DFT results

Crystal & Symmetry & Case & Theory & Remark & Result & observed \\
\hline
tin arsenide & C2/m & - & r2SCAN+rVV10 & doubtful: it includes the strain energy of another functional's geometry & formation energy -0.09 eV per atom & - \\
NaLiCd$_{3}$O$_{4}$ & Cm & - & HSE06 & - & theoretical band gap 1.83 eV & - \\
Li$_{2}$ZnSnS$_{3}$Se & P1 & - & r2SCAN+SOC & - & theoretical smallest direct gap 2.449 eV & - \\
La2Cd4Zn2GaSn & C222 & - & MS1 & - & density of states within about 0.2 eV of the Fermi level 0.351 states/eV per atom & - \\
Sr$_{3}$Ag$_{2}$Cd$_{2}$P$_{4}$ & P$\bar{3}$m1 & - & HSE06 & without LO-TO splitting & highest zone-center phonon 261 cm⁻¹ & - \\
BaSrBiF & P4/nmm & - & PBEsol+D3 & - & electron effective mass 0.51 electron masses & - \\
Mg$_{2}$Sc$_{2}$Au$_{2}$AgZn & P$\bar{4}$m2 & - & PBEsol & - & formation energy -0.55 eV per atom & - \\
LiSr$_{2}$NS & P4/mmm & - & HSE06 & - & electron effective mass 0.31 electron masses & - \\
BaSrTe$_{2}$ & P4/mmm & [001] axis strained uniaxially by +1% & HSE06 & - & theoretical band gap 2.42 eV & - \\
Sc$_{3}$AlO & Pm$\bar{3}$m & - & RPA@r2SCAN & - & formation energy -1.50 eV per atom & - \\
RuMn & R$\bar{3}$m & fixed NiMn cell & PBEsol & - & lowest optical phonon at the zone centre (negative if imaginary) 104.0 cm⁻¹ & - \\
La3SnO & Pm-3m & -1.6% biaxial strain in the (001) plane & HSE06 & - & lowest optical phonon at the zone centre (negative if imaginary) 94.82 cm⁻¹ & - \\
HgCd$_{4}$SeTe$_{4}$ & R3m & -0.75% (0001) biaxial strain & SevenNet-l3i5 (machine-learned potential) & without LO-TO splitting & highest zone-center phonon 166 cm⁻¹ & - \\
silica & C2 & -1.6% (010) biaxial strain & HISS & - & lowest optical phonon at the zone centre (negative if imaginary) 34.89 cm⁻¹ & - \\
LaYAgCu & P4mm & - & HSE06 & - & density of states within about 0.2 eV of the Fermi level 0.621 states/eV per atom; mean Fermi velocity 5.218 10⁵ m/s & - \\
Ga$_{2}$Al$_{2}$N$_{3}$P & Cmm2 & - & PBEsol & - & volume 13.0 Å³ per atom & - \\
Sc2Pd2Zn & C2/m & - & r2SCAN & - & volume 18.0 Å³ per atom & - \\
ilmenite-type MnNiO$_{3}$ & - & -1% (0001) biaxial strain & ωB97X & - & theoretical band gap 8.32 eV & MnNiO3 (rhombohedral, R-3): band gap = 2.2 eV (nanostructure, UV-visible absorption) \\
Mg$_{3}$ZnSe$_{4}$ & Amm2 & -1% (010) biaxial strain & PBEsol & - & energy relative to the unstrained cell 1.207 meV/atom; mean in-plane stress, positive in tension -0.737 GPa & - \\
3R-tungsten disulfide & - & - & rVV10 & without LO-TO splitting & highest zone-center phonon 412 cm⁻¹ & WS2 (P63/mmc): highest zone-centre phonon = 438 cm⁻¹ (at 300 K, by infrared reflectance, on a pressed pellet) \\
CsZnSb & F$\bar{4}$3m & - & HSE06 & - & volume 35.1 Å³ per atom & - \\
Pt$_{7}$Ni$_{2}$ & P$\bar{3}$1m & under 2.5 GPa pressure & PBEsol+SOC & - & density of states within about 0.2 eV of the Fermi level 1.641 states/eV per atom; largest spin moment on one atom 0.750 μB; largest orbital moment on one atom, in size 0.121 μB & - \\
ZrMoS$_{4}$ & Cm & - & r2SCAN & doubtful: it includes the strain energy of another functional's geometry & formation energy -1.17 eV per atom & - \\
Ti3Al5 & P4/mmm & on the lattice of Ti3Pd5 & HSE06 & - & density of states within about 0.2 eV of the Fermi level 0.575 states/eV per atom & - \\